Computed values

formula	symmetry	case	functional	theoretical VBM–CBM gap [eV]	lab value
3R-molybdenum diselenide	R3m	-	WC	0.70	MoSe2 (R3m): optical gap 1.54 eV (nanostructure, 1 layer, photoluminescence)
InGaAl2N4	P3m1	1 + 1 superlattice	revPBE	1.39	-
Ge2SiCAs4O2	P1	2 + 2 superlattice	DFT-PBEsol	0.53	-
tin disulfide	-	two-dimensional crystal, two layers, turned 180°, S over a deeper S	hybrid DFT (HSE06)	2.26	-